Calculated properties

Formula; Space group; Case; Theory; Computed smallest direct gap [eV]; observed
Ge2SbAsTe5; #156; under biaxial strain of +0.5% in the (0001) plane; DFT-PBE; 0.266; -
CsNaCl2; Cmcm; -; DFT-PBE; 4.674; -
MoSeS; #12; under biaxial strain of +2% in the (100) plane; HSE06@PBE; 1.870; -
Mg3FeS8; #148; -; DFT-PBE; 0.891; -
CaCo2O4; Pnma; +0.5% uniaxial strain along [100]; DFT (LDA); 0.202; -
KLaTi2O6; P4/mmm; -; GW (G0W0@PBE); 3.420; -
GeSi2N4; Pm; -3% uniaxial strain along [001], other dimensions held; DFT-PBE; 3.924; -
Sc2Ga5InN8; #111; -; DFT-HSE06; 3.265; -
Y3AlN4; P3m1; -; DFT-r2SCAN; 2.514; -
ZnMgO2; #156; -; optB88-vdW; 1.898; ZnMgO2 (alloy, P63mc): band gap = 4.5 eV (film)
Na4RbK3Se4; #215; -; DFT-PBEsol; 1.996; -
NbTaNa2O6; #225; +1% [110] uniaxial strain; HSE06@PBE; 3.765; -